Calculated properties

With DFT-PBEsol, we obtain for Ag_{Bi}^{0} in Cs4Ag2PBi (Amm2) (32-atom host supercell) (remark: doubtful) a calculated largest Eg near the Fermi energy of 0.421 eV. With DFT-r2SCAN, we obtain for V_{Te}^{0} (site 2 of 2) in Zn5S2SeTe2 (Cm) (supercell size: 30 atoms, reference: pure elements) a defect formation energy of 3.02 eV. Calculations on HfPdCuGa (F-43m) with PET-OMAD-S (machine-learned potential) (remark: without LO-TO splitting) yield a highest optical phonon frequency at Γ of 162 cm-1. Calculations on Pd_{Mo} in β-molybdenum diboride (x_Pd = 25%) with AM05 yield an electronic DOS in a window of about ±0.4 eV centered on the Fermi energy of 0.206 states/eV per atom. With DFT-HSE06, we obtain for the SrGa6 (101) surface (P4/nbm) (4.8 Å thick layer) (remark: doubtful: the cells may differ in a second way, such as a distortion that only some of them made, so their differences needn't come from the stated change) a workfunction of 3.26 eV. With TM, we obtain for a (010) film of Mg3In2Ga (~14 Å thick ({110} of the parent tetragonal lattice), outermost Ga replaced by Pb) (remark: doubtful) an electronic DOS in a window of about ±0.2 eV centered on the Fermi energy of 0.459 states/eV per atom. Calculations on open-framework silicon (Si24) with DFT-PBEsol yield a volume per atom of 21.6 Å3/atom. Experimentally, Si (Fd-3m) has a volume of 20.02 Å³/atom (298 K, diffraction). Calculations on Ti2GeN (R-3m) with PET-OMat-S (machine-learned potential) yield a volume per atom of 13.1 Å3/atom. With DFT-PBEsol, we obtain for V_{Sn}^{0} (site 2 of 2) in Pt12GaSn3 (P4/mmm) (supercell size: 32 atoms, reference: pure elements) a defect formation energy of 2.97 eV. Calculations on V_{Ir}^{0} in RuIr3Co3 (P63/m) (supercell size: 28 atoms, reference: pure elements) with DFT-HSE06 (remark: doubtful: it includes the strain energy of another functional's geometry) yield a defect formation energy of 1.13 eV. With DFT-HSE06, we obtain for Li5NbO5 (C2/c) a calculated largest Eg near the Fermi energy of 5.542 eV and a calculated highest occupied to lowest unoccupied eigenvalue gap of 5.542 eV. With DFT-HSE06, we obtain for the RhZn2Ga (0001) surface (P63/mmc) (11.9 Å thick layer) (remark: doubtful: it includes the strain energy of another functional's geometry) a γ_surf of 1.15 J/m^2. With mBEEF, we obtain for TiRh (Cmcm) (remark: doubtful: it includes the strain energy of another functional's geometry) an enthalpy of formation of -0.88 eV/atom. Measurements on TiRh (phase not stated) find a formation enthalpy of -143 kJ/mol (calorimetry at 1400 K, high-temperature mixing calorimetry). With PET-OMAD-S (machine-learned potential), we obtain for YPt2Al (P63/mmc) an enthalpy of formation of -1.15 eV/atom. With MACE-MPA-0 (machine-learned potential), we obtain for Mg2Hg2ZnCd3S8 (Pm) an incompressibility of 52 GPa. With DFT-HSE06, we obtain for the (100) facet of Ni3Si (trinickel silicide) (I4/mmm) (3.5 Å thick layer) an electronic DOS in a window of about ±0.2 eV centered on the Fermi energy of 0.447 states/eV per atom. Calculations on InGa4As2Sb3 (R3m) with DFT-r2SCAN yield an electronic DOS in a window of about ±0.4 eV centered on the Fermi energy of 0.034 states/eV per atom. Calculations on Hf3Ti5C2N4 (P1) with BEEF-vdW yield an electronic DOS in a window of about ±0.4 eV centered on the Fermi energy of 0.369 states/eV per atom. With vdW-DF-C09, we obtain for Hf2S (dihafnium sulfide) (P63/mmc) an electronic DOS in a window of about ±0.4 eV centered on the Fermi energy of 0.469 states/eV per atom. With DFT-HSE06, we obtain for Ga_{As}^{0} (site 3 of 6) in In6GaPAs6 (P1) (42-atom host supercell) a calculated highest occupied to lowest unoccupied eigenvalue gap of 0.000 eV. Calculations on SrRuO3 (SRO) (P63/mmc) with DFT-HSE06 yield an electronic DOS in a window of about ±0.4 eV centered on the Fermi energy of 0.148 states/eV per atom, an electron spin polarization in an energy window around EF of -70.02 % and a maximum site-projected spin moment of 0.709 μB. As measured, SrRuO3 (Pnma) has an ordered moment of 1.4 μB (for Ru, neutron powder diffraction). Calculations on Si_{i}^{0} in BaSi6 (Cmcm) (28-atom host supercell) with DFT-r2SCAN yield an electronic DOS in a window of about ±0.4 eV centered on the Fermi energy of 0.320 states/eV per atom. With MACE-MPA-0 (machine-learned potential), we obtain for La2Cu4AsP3 (Amm2) an enthalpy of formation of -0.74 eV/atom. Calculations on Sr2Zn4AlGe3 (P-4m2) with r2SCAN+SOC yield an electronic DOS in a window of about ±0.4 eV centered on the Fermi energy of 0.210 states/eV per atom.